Calculated properties

Formula; Space group; System; Method; Remark; Volume [Å³ per atom]; expt.
C2Fe2La; I4/mmm; under biaxial strain of +4.5% in the (001) plane; MS1; -; 12.8; -
Al3Au4Ti; P4/mmm; -; HSEsol; -; 15.9; -
Rb2PdF5; P4/mmm; at 2.5 GPa; HSE06; -; 18.2; -
Sr2CuAg3Te4; C222; -; PBEsol; -; 25.7; -
Au4KNb2S8Tl; Pm; -; PET-MAD-S 1.6 (machine-learned potential); -; 26.6; -
MgLaScPt2; F222; -; r2SCAN; -; 21.9; -
theta-aluminium oxide; C2/m; ε_[100] = +1.6%, uniaxial; PBEsol; -; 9.5; unstrained Al2O3 (C2/m): volume 9.37 Å³/atom (diffraction)
AgAl2CuO4; P-6m2; under biaxial strain of +0.5% in the (0001) plane; PBEsol; -; 10.5; -
ordered Mg0.5Cd0.5S; R3m; ε_[0001] = -0.5%, uniaxial; PET-OMat-S+D3(BJ) (machine-learned potential); -; 23.6; -
AgF2K; P63/mmc; under biaxial strain of -1.5% in the (11-20) plane; r²SCAN+D3(BJ); -; 16.0; -
D022 VPt3; I4/mmm; -0.75% uniaxial strain along [110]; r2SCAN; -; 14.7; unstrained VPt3 (I4/mmm): volume 14.58 Å³/atom (diffraction)
Sr2CaPbTe4; P2/m; +0.5% uniaxial strain along [001]; PBEsol; -; 34.4; -
Pt6Al2B; Fm-3m; -; PBEsol; -; 14.2; -
MgFeF6; R-3; -; PET-OMat-S (machine-learned potential); -; 13.0; -
Ga2LaSc2; I4/mmm; -; MS-PBEl; -; 24.4; -
B2GaNP2; P3m1; -; PET-MAD-S 1.6 (machine-learned potential); -; 11.7; -
AuCNiY2; P4/mmm; -; HSE06; -; 18.2; -
ordered In0.75Al0.25P0.25As0.75; Pmm2; under an applied pressure of 1 GPa; PET-MAD-S 1.6 (machine-learned potential); -; 25.8; -
ScHfS; P4/nmm; -; r2SCAN; -; 19.7; -
ordered ZnS0.6Se0.2Te0.2; Imm2; -; PBEsol; -; 21.4; -
CuFeZn6; P4/mmm; -; r²SCAN+rVV10; not the ground state; 12.9; -
S8Sn2WZr; C2/m; -; PET-MAD-S 1.6 (machine-learned potential); -; 23.5; -
PbSnTe2; P4/mmm; -; SG4; -; 31.8; -
ordered In0.5Al0.5MoO4; P-3m1; -; vdW-DF2; -; 17.3; -